Simulation summary

Calculations on trigonal Pt1 S2 Se2 V1 (P-3m1) with rev-vdW-DF2 yield a magnetic moment per atom of 0.20 μB/atom.

With PBE+U, we obtain for monoclinic Cs2 F12 Fe3 Na1 (C2/m) a magnetic moment per atom of 0.28 μB/atom.

With SCAN, we obtain for cubic Cr2 Se4 Zn1 (Fd-3m) a magnetic moment per atom of 0.86 μB/atom. In the lab, it shows a saturation moment per atom of 0.82 μB (spinel, in a saturating field, 5 K, magnetometry).

With DFT-PBEsol, we obtain for hexagonal Br3 Cs1 V1 (P63/mmc) (spins alternating (0001) planes) a magnetic moment per atom of 0.00 μB/atom.

With RPBE, we obtain for tetragonal Nb1 O4 V1 (I41md) (spins alternating (001) planes) a magnetic moment per atom of 0.00 μB/atom.

Calculations on orthorhombic Bi1 Cl1 Fe1 (Pmn21) with DFT-PBEsol yield a magnetic moment per atom of 0.89 μB/atom.

Calculations on trigonal Pt1 Se6 Sn1 V1 (P3m1) (+1% biaxial strain in the (0001) plane) with DFT (r2SCAN) yield a magnetic moment per atom of 0.14 μB/atom.

Calculations on CrMoCN (R3m) with SCAN (remark: doubtful) yield a magnetic moment per atom of 0.29 μB/atom.

With DFT-PBE, we obtain for a freestanding sheet of S1 Se3 Sn1 V1 (-1.6% biaxial strain in its plane) a magnetic moment per atom of 0.15 μB/atom.

Calculations on tetragonal vanadyl molybdate (P4/n) (+1.2% shear strain between [001] and [110]) with DFT (LDA) yield a magnetic moment per atom of 0.10 μB/atom.

Calculations on a freestanding sheet of Re1 S2 Se2 W1 (on the lattice of NbWS2Se2) with DFT (r2SCAN) yield a magnetic moment per atom of 0.07 μB/atom.

Calculations on tetragonal Fe1 Ga2 Ge2 Mo1 (P-4m2) (+0.8% uniaxial strain along [100]) with DFT (LDA) yield a magnetic moment per atom of 0.33 μB/atom.